When Tl2Cd3Te4 (Ibam) is calculated with r2SCAN+rVV10, the V/N is 33 Å³/atom.

We ran r2SCAN+rVV10 on KLaSiSe4 (P21) and found that its E_form is -1.5 eV per atom.

We ran r2SCAN+rVV10 on Co₂Fe₃Cl₁₄ (P1, #1) (remark: the magnetic order is undecided) and found that its largest site-resolved magnetic moment is 3.93 μB, its saturation magnetisation μ_0M_s is 0.00 T and its energy change from FM to the most stable non-FM ordering is -28 meV per magnetic atom.

When LiLa₂Ni₂N₃ (Immm, #71) is calculated with r2SCAN, the crystal density is 5.54 g cm⁻³, the cohesive energy is 4.96 eV per atom and the DOS at EF is 0.086 per eV per atom.

When LaI₃ (P6₃/m, #176) is calculated with r2SCAN+rVV10, the crystal density is 5.48 g cm⁻³, the signed distance to the hull of all other phases (positive above) is 16 meV atom⁻¹ and the cohesive energy is 3.90 eV per atom. As measured, LaI3 (Cmcm) has a cohesive energy of 3.67 eV per atom (heats of formation). As measured, LaI3 (orthorhombic, Cmcm) has a density of 5.6 g/cm³ (298 K).

We ran r2SCAN on Y₅Sn₃ (P6₃/mcm, #193) and found that its shear modulus μ is 48 GPa and its E-modulus is 116 GPa.

When Sr₂Pb (Fm3̄m, #225) is calculated with r2SCAN+rVV10, the E_form is -0.7 eV per atom.

When Li₄PtSn₃ (R3̄m, #166) is calculated with r2SCAN, the E_form is -0.4 eV per atom.

We ran HSE06 on GeO2 (I-4) and found that its calculated lowest direct bandgap is 5.95 eV. Experiment gives GeO2 (rutile, P42/mnm) a band gap of 4.68 eV.

We ran r2SCAN on half-Heusler DyAuSn and found that its crystal density is 10.67 g cm⁻³ and its signed distance to the hull of all other phases (positive above) is -181 meV atom⁻¹.

We ran r2SCAN+rVV10 on spinel Y2CdS4 (Fd-3m) and found that its E_form is -2.0 eV per atom.

When Nb₃W₃Re₂C₂ (P4mm, #99) (spin-paired calculation) is calculated with r2SCAN, the V/N is 14 Å³/atom.

When Mg2ScRuO6 (P1) is calculated with r2SCAN, the energy change from FM to the most stable non-FM ordering is -14.4 meV per magnetic atom.

When WOCl₄ (I4, #79) is calculated with r2SCAN+D4, the crystal density is 3.97 g cm⁻³ and the signed distance to the hull of all other phases (positive above) is -35 meV atom⁻¹. In experiments on it, the density is 3.95 g/cm³ (tetragonal).

When Cs₂KSb (F4̄3m, #216) is calculated with r2SCAN+rVV10, from the elastic constants, the longitudinal elastic wave velocity of the polycrystalline aggregate is 2.46 km s⁻¹, the polycrystalline shear wave velocity vs is 1.37 km s⁻¹ and the ΘD (elastic) is 127 K.

We ran r2SCAN+U on SrFeTeO₆ (C2, #5) and found that its V/N is 14 Å³/atom.

When K₃AlF₆ (Fm3̄m, #225) is calculated with HSE06, the calculated lowest direct bandgap is 8.55 eV, the crystal density is 2.68 g cm⁻³ and the signed distance to the hull of all other phases (positive above) is 16 meV atom⁻¹.

When Cs3RbPb4 (Cc) is calculated with r2SCAN, the V/N is 50 Å³/atom.

When KFe₃O₆ (Cmcm, #63) is calculated with r2SCAN+U, the E_form is -1.5 eV per atom.

We ran the Bethe-Salpeter equation (on r2SCAN's bands) on MgHfO3 (R3c) and found that its S1 exciton binding energy (BSE) is 1.042 eV, its energy of the first bright exciton relative to the lowest singlet exciton is 36 meV, its total oscillator strength of the first bright excitonic transition is 0.54 per nm³, its oscillator strength of the first bright exciton along its strongest polarization direction is 1.6 per nm³ and its exciton singlet–triplet splitting is 73.6 meV.

When NaIn₅Se₄S₄ (F4̄3m, #216) is calculated with r2SCAN+rVV10, the E_form is -0.7 eV per atom.

When LiSrScF6 (P-31c) is calculated with r2SCAN, the net magnetization is 0.0 μ_B/atom.

When CoMnO2(OH)2 (Pm) is calculated with r2SCAN, the crystal density is 4.27 g cm⁻³, the signed distance to the hull of all other phases (positive above) is 49 meV atom⁻¹ and the cohesive energy is 4.43 eV per atom.

When BaPbCu4O6 (C2221) is calculated with r2SCAN, the V/N is 14 Å³/atom.

When RuMo₂Se₄ (P1̄, #2) is calculated with r2SCAN, the bulk elastic modulus is 48 GPa.

We ran r2SCAN+rVV10 on LaSnF₇ (Pmmn, #59) and found that its V/N is 14 Å³/atom.

We ran r2SCAN on MgSnAsP (Pna2₁, #33) and found that its E_form is -0.4 eV per atom.

We ran r2SCAN on Ce2GdTh5 (I4mm) and found that its net magnetization is 0.0 μ_B/atom.

We ran r2SCAN on LiZnN (F-43m) and found that its E_form is -0.4 eV per atom. Experiment gives it a formation enthalpy of -0.475 eV/atom (powder, high-temperature oxide melt drop solution calorimetry).

We ran r2SCAN on MnCr₂S₄ (Pm, #6) and found that its largest site-resolved magnetic moment is 4.23 μB, its saturation magnetisation μ_0M_s is 0.79 T and its energy change from FM to the most stable non-FM ordering is -6 meV per magnetic atom. In experiments on MnCr2S4 (Fd-3m), the ordered moment is 4.7 μB (for Mn, at 4.2 K, by neutron diffraction) and the saturation moment per atom is 0.1757 μB (single crystal, 1.8 K, SQUID magnetometry).

We ran r2SCAN on TlSbSe₂ (P2₁/m, #11) and found that its E_form is -0.4 eV per atom.

When SrCa₂SnS₄ (P2/m, #10) is calculated with r2SCAN+rVV10, the crystal density is 3.52 g cm⁻³ and the cohesive energy is 4.71 eV per atom.